First-principles data

When barium bromoiodide (BaIBr) in P3m1 is calculated with rev-vdW-DF2, the atomic volume is 45.3 Å3/atom.
When MnTiI2Cl2 in C2/c is calculated with r2SCAN+U+rVV10, the atomic volume is 29.2 Å3/atom.
We ran r2SCAN meta-GGA on Au3 Cd1 in Pm-3n (no spin) and found that its atomic volume is 18.7 Å3/atom. Measurements on Au3 Cd1 (P4/mmm) find a volume of 17.46 Å³/atom (diffraction).
We ran r2SCAN+D4 on nitrosyl chloride (NOCl) in Pnma and found that its atomic volume is 19.2 Å3/atom.
When Ba1 H2 O4 Si1 in Fdd2 is calculated with r2SCAN meta-GGA, the atomic volume is 12.3 Å3/atom.
When Al3 B4 Cd5 in P-6m2 is calculated with r2SCAN meta-GGA, the atomic volume is 15.0 Å3/atom.
When CeNbO4 in C2/c is calculated with r2SCAN meta-GGA, the atomic volume is 13.6 Å3/atom. Experimentally, CeNbO4 (C2/c) has a volume of 13.54 Å³/atom (100 K, diffraction).
We ran r2SCAN+U on Co1 I4 Rb2 in P2_1/m and found that its atomic volume is 44.7 Å3/atom. Measurements on it find a volume of 43.51 Å³/atom (diffraction).
We ran r2SCAN+rVV10 on K1 O3 Pd2 in R-3m and found that its atomic volume is 16.3 Å3/atom. Experiment gives K1 O3 Pd2 (R-3m) a volume of 16.66 Å³/atom (293 K, diffraction).
We ran r2SCAN+U on BaSr3Mn4O12 in P-6m2 and found that its atomic volume is 12.0 Å3/atom.
We ran r2SCAN+rVV10 on Cu2 P4 Sr3 Zn2 in P-3m1 and found that its atomic volume is 20.3 Å3/atom.
We ran r2SCAN meta-GGA on Ag6 Cl8 Pd1 in Fm-3m and found that its atomic volume is 22.4 Å3/atom.